## Lu4AlGa3O12 in #146
HSE06 results
calculated VBM–CBM gap: 4.99 eV

## Ga2S2Te in I41md, (100) surface, 7.2 Å film
PBE results
average distance from each atom to its closest neighbor: 2.415 Å
separation of the film's two opposite outermost atomic planes: 7.820 Å
closest atom–atom distance: 2.307 Å

## indium monotelluride in #194
HSE06 results
calculated VBM–CBM gap: 0.83 eV
experiment: InTe (P63/mmc): band gap 1.8 eV (film, 2 layers, scanning tunnelling spectroscopy)

## elemental silver in #12, neutral single vacancy (site 2 of 2), 27-atom cell, chemical potentials of the pure elements
SCC-DFTB (tight binding) results
E_form: 1.21 eV

## MgCuAl2(001) in #63, 10.6 Å thick film
r2SCAN results
WF: 4.29 eV

## wurtzite zinc(II) selenide(11-20), 8.1 Å thick film
r2SCAN+D4 results
EA: 3.45 eV
experiment: ZnSe (F-43m): electron affinity 4.09 eV (300 K)

## gold, (111) surface slab, ~12 Å thick, outermost Au replaced by Pd
PBEsol results
average distance from each atom to its closest neighbor: 2.789 Å
distance between the outermost atomic planes: 9.058 Å
dNN between a substituted site and the rest of the film: 2.770 Å

## WTiO4(001) in #14, 9.9 Å thick film
PET-MAD-S 1.6 (machine-learned potential) results
surface energy: 1.19 J/m²

## silver gallium oxide(11-20) in #156, 9.3 Å thick film
MACE-MPA-0 (machine-learned potential) results
remark: doubtful: the cells may differ in a second way, such as a distortion that only some of them made, so their differences needn't come from the stated change
surface energy: -0.42 J/m²

## Ge2SbGaTe5 in #156, neutral Sb vacancy, 36-atom host supercell
LDA results
remark: doubtful
density of states within about 0.4 eV of the Fermi energy: 0.424 states/eV per atom

## cadmium selenide, (110) surface slab, ~9 Å thick, outermost Se replaced by Te
PBE results
valence band maximum below the vacuum level: 5.24 eV

## MgO in F-43m, (110) surface, 21.2 Å film
HSE06+D3(BJ) results
calculated minimum direct band gap: 4.734 eV
experiment: bulk MgO (rock-salt, Fm-3m): band gap 7.8 eV (approximate)

## NiRuSi4 in #123
PBEsol results
mass per unit volume: 5.405 g/cm³
average distance from each atom to its closest neighbor: 2.357 Å
mean bond length at the Ni site for 8-fold coordination: 2.342 Å
mean bond length at the Ru site for 8-fold coordination: 2.433 Å

## InAgTe2 in P-421m, (100) surface, 11.0 Å film
PBEsol results
remark: doubtful: it includes the strain energy of another functional's geometry
surface energy: 0.32 J/m²

## boron arsenide in #187
HSE06@PBE results
calculated minimum direct band gap: 1.080 eV
experiment: BAs (zinc blende, F-43m): smallest direct gap 4.12 eV (300 K, spectroscopic ellipsometry)

## W2CuAl5 in #123
r2SCAN+rVV10 results
density of states within about 0.4 eV of the Fermi energy: 0.114 states/eV per atom